Compound, Space group, Case, Theory, Remark, Result, measured
Rb4Sr2ZrNbO7N, P1, -, r²SCAN+rVV10, -, volume per atom 20.6 Å³/atom, -
Cu4Te5Se, Pmmn, "(100) surface, slab: large", r²SCAN, -, meta-GGA (r2SCAN) adsorption energy for *O 1.68 eV; r²SCAN adsorption energy of OH 0.62 eV; r2SCAN adsorption energy of O relative to that of OH 1.06 eV, -
orthorhombic GaGe7Sc3TeZr6, Pmmn, -, r²SCAN+rVV10, -, volume per atom 19.4 Å³/atom, -
monoclinic C4LaTh3, Cm, -, r²SCAN+rVV10, -, formation enthalpy -0.33 eV/atom, -
Mg2CdSe3, Cc, -, HSEsol, -, formation enthalpy -1.18 eV/atom, -
monoclinic Al2Ca4O11Si2(1 0 0) surface, C2, -, r²SCAN, -, surface energy 1.44 J/m^2, -
tetragonal BeCdTe2, I-42d, -, r²SCAN+rVV10, -, calculated minimum direct energy gap 2.34 eV, -
orthorhombic Co2GaPr, Pmma, -, r²SCAN, 4f moments left out; the magnetic order is undecided, site magnetic moment (max.) 1.98 μB; saturation magnetization 0.58 T; magnitude of the spin polarization at the Fermi level 7 %; energy gain of the FM state over the most stable alternative spin configuration 3 meV per magnetic atom, -
CsK2Pd4Sn2, Fmm2, -, r²SCAN+rVV10, the magnetic order is undecided, net magnetization 0.07 μB per atom, -
alpha-As2BaZn2, -, -, r²SCAN, -, volume per atom 23.3 Å³/atom, volume = 23.19 Å³/atom (diffraction)
AgBiI4, P2/c, (100) surface, r²SCAN+D4, -, surface energy 0.08 J/m^2, -
cubic AlNi2Zn(1 1 0) surface, Fm-3m, without spin polarization, r²SCAN, -, surface energy 1.74 J/m^2, -
TiVO3, R-3, "ion: O, by: vacancy, directions: 1", "r²SCAN+U (on a learned potential's structures, which DFT didn't relax again where its forces were small, with any size correction from that potential's own relaxations)", here with no correction for the supercell's size, E_m(V_O) along the lowest-barrier path 1.25 eV, -
La6ReO12, R-3, -, r²SCAN, -, density ρ 6.61 g/cm³; E_compound − E_competing phases 13 meV/atom; cohesive energy 6.77 eV/atom, -
hexagonal Al2B2Si(10-10) surface, P63cm, -, r²SCAN, may be polar, surface energy 1.80 J/m^2, -
cubic Ga16Pt16Ta15Ti, I-43m, -, PBEsol, -, formation enthalpy -0.59 eV/atom, -
rhombohedral C8PdSb8Zr12, R-3m, -, r²SCAN, -, shear modulus 45 GPa; Young's modulus of elasticity 116 GPa, -
trigonal GeNi2O14Re2Te, P-31c, -, r²SCAN+U+rVV10, -, volume per atom 12.6 Å³/atom, -
cubic B3Ca4N6Na, Im-3m, -, HSE06, -, calculated E_gap 3.21 eV, -
trigonal Al3CuNi, P3m1, -, "a search for other structures (r²SCAN, from learned potentials' guesses)", -, energy above this phase of the most stable alternative polymorph from a structure search -2 meV/atom, -
triclinic F16Ge2HfMoO2Te3, P1, -, HSE06, -, calculated E_gap 2.85 eV, -
orthorhombic ordered Sc0.25Al0.75N, Amm2, -, HSE06, -, calculated E_gap 4.12 eV, -
tetragonal As2Co4FeMn3, I4/mmm, -, r²SCAN, -, net magnetization 0.00 μB per atom, -
Mn2AlC, P63/mmc, (10-12) surface, r²SCAN, -, surface energy 1.86 J/m^2, -